Calculated properties

When monoclinic SnSi2C3 (Cm) ((001) in-plane biaxial strain of +0.75%) is calculated with DFT (PBE), the volume is 12.5 Å³ per atom.

We ran MACE-MPA-0+D3(BJ) (machine-learned potential) on alpha-quartz silica and found that its energy relative to the P3121 structure is 0.00 meV/atom.

When trigonal PtSiCSn (P3m1) is calculated with r2SCAN+SOC, the density of states within about 0.2 eV of the Fermi level is 0.351 states/eV per atom.

When cubic In3SrNaP4 (P-43m) is calculated with DFT (PBEsol), the hole mass (harmonic mean over directions) is 0.171 m_e, the shear modulus (Hill average) is 11.54 GPa, the Young's modulus (Hill average) is 32.09 GPa, the elastic constant C11 is 70.95 GPa and the elastic constant C12 is 37.64 GPa.

We ran MACE-MPA-0 (machine-learned potential) on cubic RbO4I (F-43m) (pressurized to 6 GPa) and found that its volume is 20.1 Å³ per atom. In the lab, RbO4I (I41/a) at ambient pressure shows a volume of 19.04 Å³/atom (diffraction).

We ran DFT (PBE) on tetragonal ordered In0.5Al0.5Sb (P-4m2) and found that its elastic constant C33 is 65.00 GPa, its elastic constant C44 is 30.23 GPa, its Poisson's ratio (Hill average) is 0.265, its Vickers hardness (empirical estimate) is 3.637 GPa, its longitudinal speed of sound in a polycrystal is 3.961 km/s and its transverse speed of sound in a polycrystal is 2.240 km/s.

When rhombohedral ZrCdAu6Se6 (R3) ((0001) in-plane biaxial strain of +0.75%) is calculated with HSE06 hybrid DFT (remark: doubtful: the step to a band edge, which was taken from another method's bands, may not hold here), the calculated band gap is 1.16 eV.

We ran DFT (PBEsol) on rhombohedral Ni3Pt (R-3m) and found that its volume is 11.9 Å³ per atom.

When cubic SnBa3S4 (Pm-3m) is calculated with r2SCAN meta-GGA, the volume is 31.6 Å³ per atom.

When hexagonal SnNaN (P63mc) (uniaxial strain ε = -2% along [0001]) is calculated with DFT (PBEsol) (remark: without LO-TO splitting), the highest zone-center phonon frequency is 522 cm⁻¹.

When InCuSc2O4 (P-6m2) is calculated with r2SCAN meta-GGA, the elastic constant C44 is 30.22 GPa, the Poisson's ratio (Hill average) is 0.315, the longitudinal speed of sound in a polycrystal is 6.508 km/s, the transverse speed of sound in a polycrystal is 3.385 km/s and the elastic Debye temperature is 473.6 K.

We ran MEAM (force field) on orthorhombic Ni4Co2FeMn (Pmm2) and found that its shear modulus (Hill average) is 78.89 GPa and its Young's modulus (Hill average) is 208.3 GPa.

When trigonal Mo2Hf4CN5 (P-3m1) is calculated with r2SCAN meta-GGA, the volume is 11.1 Å³ per atom.

We ran PW91 on monoclinic AlBN2 (Cm) and found that its volume is 8.9 Å³ per atom.

When rhombohedral AlInCdO4 (R3m) is calculated with DFT (PBEsol), the hole mass (harmonic mean over directions) is 2.561 m_e, the shear modulus (Hill average) is 38.64 GPa, the Young's modulus (Hill average) is 107.4 GPa, the elastic constant C11 is 217.5 GPa and the elastic constant C12 is 121.8 GPa.

We ran DFT (PBEsol) on ZrHfSiO6 (P2) and found that its calculated smallest direct gap is 4.889 eV.

We ran DFT (PBEsol) on AlN (P63/mmc) (started as NiAs type) and found that its shear modulus (Hill average) is 188.3 GPa, its Young's modulus (Hill average) is 452.1 GPa, its energy relative to the zinc blende structure is 245.6 meV/atom, its Poisson's ratio (Hill average) is 0.201 and its longitudinal speed of sound in a polycrystal is 11.18 km/s. In experiments on AlN (P63mc), the shear modulus is 131 GPa (ceramic, average over several tests, plate impact tests), the Poisson's ratio is 0.25 (ceramic, hot-pressed) and the longitudinal speed of sound is 10.45 km/s (ceramic, sintered, 1-2% porosity, typical value). In experiments on AlN (hexagonal, P63mc), the Young's modulus is 350 GPa (ceramic).

When tetragonal Ta5Ge3 (I4/mcm) ((001) in-plane biaxial strain of -0.5%) is calculated with r2SCAN meta-GGA, the lattice constant a is 6.597 Å, the lattice constant c is 12.08 Å, the density is 14.18 g/cm³, the mean distance to the nearest neighbour is 2.624 Å, the shortest distance from Ta to its first shell of neighbours is 2.565 Å and the longest distance from Ta to its first shell of neighbours is 3.143 Å. Measurements on unstrained Ta5Ge3 (α, tetragonal, I4/mcm) find a = 6.6, c = 12.01 Å.

We ran DFT (PBEsol) on B2 ZnY and found that its formation energy is -0.36 eV per atom. Experimentally, it has a formation enthalpy of -89.79 kJ/mol (powder, 298 K, zinc vapour pressure by dew point).

When WMo3S5Se3 (Cm) (-0.75% biaxial strain in the (100) plane) is calculated with GFN1-xTB (tight binding) (remark: doubtful: it relaxed to a cell whose proportions differ from the given one's by over 8%), the volume is 18.0 Å³ per atom.

When ScTaC2 (R-3m) is calculated with DFT (PBEsol), the elastic constant C33 is 454.8 GPa and the elastic constant C44 is 189.9 GPa.

We ran r2SCAN meta-GGA on Mo (Im-3m) (at 3 GPa) and found that its volume is 15.5 Å³ per atom. As measured, Mo (Im-3m) at ambient pressure has a volume of 15.59 Å³/atom (diffraction).

We ran BLYP on MgZnO2 (Cm) (+4.5% uniaxial strain along [010], other dimensions held) and found that its mean electron effective mass is 0.26 electron masses.

We ran DFT (PBEsol) on tetragonal BiMgCs (P4/nmm) and found that its mean electron effective mass is 0.08 electron masses.